Calculated properties

compound & symmetry & system & theory & result & observed \\
\hline
monoclinic CuMgScTe3 & P21/m, No. 11 & - & DFT (PBEsol) & calculated minimum direct band gap 0.291 eV & - \\
rhombohedral ordered Sc0.4In0.4Ga0.2N & R-3m, No. 166 & - & hybrid DFT (HSE06) & calculated minimum direct band gap 2.855 eV & - \\
orthorhombic AgCl3Na2 & Immm, No. 71 & (001) plane strained biaxially by +1% & PBEsol+D3(BJ) & calculated minimum direct band gap 2.908 eV & - \\
skippenite (Bi2Se2Te) & R-3m, No. 166 & 1.5 GPa & r2SCANh & calculated minimum direct band gap 1.262 eV & Bi2Se2Te (alloy, R-3m) at ambient pressure: band gap = 0.25 eV (ARPES at 10-80 K) \\
monoclinic OS3Si2 & C2, No. 5 & (010) plane strained biaxially by +3% & DFT (PBEsol) & calculated minimum direct band gap 3.203 eV & - \\
orthorhombic ordered Mg0.25Cd0.25Zn0.5O & Amm2, No. 38 & - & hybrid DFT (HSE06) & calculated minimum direct band gap 2.288 eV & - \\
orthorhombic AlLuMgO4 & Imma, No. 74 & under uniaxial strain of +1% in the [010] direction & hybrid DFT (HSE06) & calculated minimum direct band gap 4.992 eV & - \\
MgCd2ZnS4 & P-42m & - & hybrid DFT (HSE06) & calculated minimum direct band gap 2.863 eV; reciprocal of the direction-averaged inverse hole effective mass 0.476 m0 & - \\